hybrid DFT (HSE06) gives TiO2 [Pnma] a calculated widest band gap in the vicinity of the Fermi level of 4.507 eV and a calculated occupied-unoccupied gap of 4.507 eV. When TiO2 (phase not stated) is measured, the band gap is 3.03 eV (0 K, direct). HSE03 predicts that neutral F in an interstitial position (F_i) in ordered MoS0.5Se1.5 [P3m1, no. 156] (24-atom host supercell) has a calculated widest band gap in the vicinity of the Fermi level of 0.548 eV and a calculated occupied-unoccupied gap of 0.000 eV. hybrid DFT (HSE06) predicts that Na substituting for Mg (NaMg) in BiMg2Rb2Sb [P4mm, no. 99] (substitution level 1/8) has a calculated widest band gap in the vicinity of the Fermi level of 0.788 eV, a calculated occupied-unoccupied gap of 0.246 eV, a net spin magnetisation per cell of 1 μ_B and a largest local magnetic moment (spin contribution) of 0.231 μ_B. WC predicts that cubic AsB has a calculated widest band gap in the vicinity of the Fermi level of 1.103 eV and a calculated occupied-unoccupied gap of 1.103 eV. When AsB (F-43m) is measured, the band gap is 1.82 eV (zincblende). hybrid DFT (HSE06) predicts that a neutral vacant C site (VC) (site 3 of 5) in ordered Sn0.2Si0.8C [Cm, no. 8] (30-atom host supercell) (remark: doubtful: the moment doesn't fit the electron count, so bands are partly filled on this k-mesh) has a calculated widest band gap in the vicinity of the Fermi level of 1.229 eV, a calculated occupied-unoccupied gap of 0.000 eV, a net spin magnetisation per cell of 1.5 μ_B and a largest local magnetic moment (spin contribution) of 0.179 μ_B. HSE06@PBE gives a neutral Sb-on-Al antisite (next to 3 As and 1 Sb) in Al2AsSb [R3m] (28-atom cell) a calculated widest band gap in the vicinity of the Fermi level of 1.015 eV and a calculated occupied-unoccupied gap of 1.015 eV. hybrid DFT (HSE06) gives a neutral In vacancy (site 3 of 5) in In5P3As2 [Cm] (30-atom cell) a calculated widest band gap in the vicinity of the Fermi level of 0.411 eV, a net spin magnetisation per cell of 0.999 μ_B and a largest local magnetic moment (spin contribution) of 0.144 μ_B. As measured, In5P3As2 (alloy, F-43m) has a band gap of 0.93 eV (film, 4 K, photoluminescence). GFN1-xTB (tight binding) predicts that P substituting for Se (site 2 of 4) in W3MoSe8 [P-6m2] (1 in 32) has a calculated widest band gap in the vicinity of the Fermi level of 0.469 eV and a calculated occupied-unoccupied gap of 0.000 eV.